- ordered Mg₀.₅Zn₀.₅Se, slab cut parallel to the (112̄0) plane, ≈8-Å-thick layer: revPBE ionization potential 5.95 eV
- ScNbO₄ (scandium niobate) (space group I4₁/a), (001) surface, 10.6 Å thick film: PBEsol ionization potential 7.65 eV
- CrSBr (space group Pmmn), sheet, 2 layers: rVV10 ionization potential 5.92 eV
- SiO₂ (silicon dioxide) (space group I4̄), (110) surface, 12.5 Å thick film: PBEsol ionization potential 8.11 eV [experiment: SiO2 (amorphous): ionisation energy 9.4 eV]
- CdO (cadmium(II) oxide) (space group P4₂/mnm), (001) surface, 3.6 Å thick film: PBEsol+D3 ionization potential 5.75 eV
- WTeO₆(101̄0) surface (space group R3̄), 5.9 Å thick film: PBEsol ionization potential 8.56 eV
- Al₂InSbAs₂(100) surface (space group Imm2), 4.2 Å thick film: PBEsol ionization potential 5.17 eV
- ordered AlAs₀.₅Sb₀.₅(112̄0) surface (space group P3m1), 8.4 Å thick film: PBE ionization potential 5.22 eV
- zircon (ZrSiO₄), (110) surface, 7.0 Å thick film: r2SCAN ionization potential 8.10 eV
- antimonselite (antimony triselenide), freestanding sheet, 1-layer: LDA ionization potential 5.23 eV [experiment: Sb2Se3 (orthorhombic, Pbnm setting, Pnma): ionisation energy 5.13 eV ((100) face, XPS valence band edge and secondary electron cut-off)]
- Janus PtSSe (space group P3m1), freestanding sheet, 1-layer: LDA (remark: doubtful) ionization potential 6.23 eV
- ε-indium monoselenide (space group P6̄m2), freestanding sheet, 1-layer: PBE+D3 ionization potential 5.99 eV
- ZrF₂ (zirconium difluoride), freestanding sheet: PBE ionization potential 4.72 eV
- MgZn3O4 (space group P3m1), (11-20) surface, 8.2 Å film: PBEsol+D3(BJ) ionization potential 5.85 eV
- monoclinic zirconium dioxide(010) surface (space group P2₁/c), 7.8 Å thick film: LDA ionization potential 4.00 eV
- layered perovskite TiLaLiO₄(100) surface, 7.5 Å thick film: r2SCAN ionization potential 5.35 eV
- ordered Mg₀.₂Cd₀.₂Zn₀.₆Se(100) surface (space group Imm2), 4.1 Å thick film: r2SCAN ionization potential 5.99 eV
- ZnMnCl₄ (space group C2/m), freestanding sheet, 1-layer: rVV10 ionization potential 6.43 eV
- GaPO₄ (gallium orthophosphate) (space group I4̄), (100) surface, 4.9 Å thick film: HSE06 ionization potential 9.45 eV
- HfO2, (100) film, about 7 Å thick: PBEsol ionization potential 5.77 eV
- SnHfO3 (space group R-3), sheet, 2 layers: r²SCAN+rVV10 ionization potential 5.29 eV
- ordered CdSe₀.₅Te₀.₅(112̄0) surface (space group P3m1), 8.9 Å thick film: PBEsol ionization potential 5.59 eV
- ordered InTe₀.₅Se₀.₅, freestanding sheet: HSE06@PBE (remark: doubtful) ionization potential 5.96 eV
- InGa2Al2Sb5 (space group R3m), (11-20) surface, 4.4 Å film: PBEsol ionization potential 4.96 eV
- GeSi₅(112̄0) surface (space group P3m1), H-capped slab of thickness 3.9 Å: WC ionization potential 5.04 eV
- ordered In₀.₄Ga₀.₄Al₀.₂As(112̄0) surface (space group R3m), 6.3 Å thick film: PBE ionization potential 5.05 eV
- Ga₂InP₂As, slab cut parallel to the (100) plane, about 8 Å thick, orientation given in the ordered crystal's axes, with antimony in place of the outermost arsenic: PBE ionization potential 4.96 eV
- MoSeTe (space group P-3m1), sheet, 2 layers: HSE06@PBE ionization potential 4.25 eV
- ordered Sn₀.₅Ge₀.₅SSe (space group Pm), freestanding sheet, layer count 2: PBE+D3 (remark: doubtful) ionization potential 6.13 eV
- wurtzite zinc(II) selenide(101̄0) surface, 7.0 Å thick film: PBEsol ionization potential 5.76 eV [experiment: ZnSe (F-43m): ionisation energy 6.7 eV (sum of band gap and electron affinity)]
- Cu₂WS₄ (copper tungsten sulfide) (space group P4̄2m), freestanding sheet, layer count 2: HSE06 ionization potential 6.45 eV
- HfPtGe2 (space group Pmn21), (100) surface, 3.8 Å film: AM05 ionization potential 3.98 eV